Computed values

PET-OMat-S (machine-learned potential) run on tetragonal calcium tungstate finished: volume = 13.6 Å³ per atom; vs experiment: volume = 13.04 Å³/atom (298 K, diffraction)
HSE06 run on hexagonal boron phosphide (space group P63/mmc, No. 194), two-dimensional structure, 1 layer finished: calculated band gap = 1.38 eV; vs experiment: bulk BP (phase not stated): band gap = 2.1 eV (indirect, approximate)